crystal & space group & case & experiment & functional & average volume per atom [Å3/atom] \\
\hline
B2HfNb & R-3m, no. 166 & - & - & r2SCAN & 13.1 \\
BNbTi & P3m1, no. 156 & - & - & PET-MAD-S 1.6 (machine-learned potential) & 14.4 \\
cubic trilithium bismuthide & Fm-3m, no. 225 & - & - & rev-vdW-DF2 & 19.2 \\
Al & Fm-3m & - & volume = 16.60 Å³/atom (diffraction) & r2SCAN & 15.9 \\
AgAl & P2/m, no. 10 & - & AgAl (R-3m): volume = 17.18 Å³/atom (diffraction) & r2SCAN & 16.4 \\
fcc rhenium & - & - & Re (P63/mmc): volume = 14.71 Å³/atom (diffraction) & rev-vdW-DF2 & 14.8 \\
TiRu3 & I4/mmm & - & - & PET-OMAD-S (machine-learned potential) & 13.8 \\
ordered Zn0.5Hg0.5Te & P-4m2, no. 115 & - & - & PBEsol & 31.2 \\
ordered Sc0.5Ga0.5N & P3m1, no. 156 & +1.5% biaxial strain in the (0001) plane & - & PBEsol & 12.9 \\
InN3Sc2 & I4/mmm, no. 139 & - & - & PET-MAD-S 1.6 (machine-learned potential) & 11.8 \\
NaCl-type barium monosulfide & - & -0.75% biaxial strain in the (111) plane & unstrained BaS (Fm-3m): volume = 32.58 Å³/atom (diffraction) & PBE & 33.8 \\
lead(II) titanate & P4mm, no. 99 & +3% biaxial strain in the (001) plane & unstrained PbTiO3 (P4mm): volume = 12.66 Å³/atom (90 K, diffraction) & PET-OMAD-S (machine-learned potential) & 12.6 \\
Al3Pt2 & P-3m1, no. 164 & - & - & PET-OMat-S (machine-learned potential) & 16.3 \\
MoRu2Al & Fm-3m & - & - & PBE & 14.4 \\
ceria (ceric oxide) & - & -0.75% biaxial strain in the (001) plane & unstrained CeO2 (Fm-3m): volume = 13.18 Å³/atom (298 K, diffraction) & r2SCAN & 13.2 \\
NbWMo & I4mm & - & - & PBE & 16.5 \\